First-principles data

1. MoReS4, sheet, +3% biaxial strain in its plane: LDA electronic density of states near the Fermi level (within about 0.2 eV) 0.572 states/eV per atom, energy difference ΔE with respect to the unstrained lattice 17.51 meV per atom, mean normal membrane stress (tension positive) 2.764 N/m
2. orthorhombic SnPb2S3 (space group No. 71): r2SCAN theoretical Eg^dir 0.191 eV
3. greenockite (CdS), +1% biaxial strain in the (0001) plane: PBEsol V/N 25.1 Å³ per atom [expt.: unstrained CdS (P63mc): volume 25.12 Å³/atom (diffraction)]
4. cubic Na6AsPO8 (space group No. 195), at 7.5 GPa: RPBE theoretical Eg^dir 4.274 eV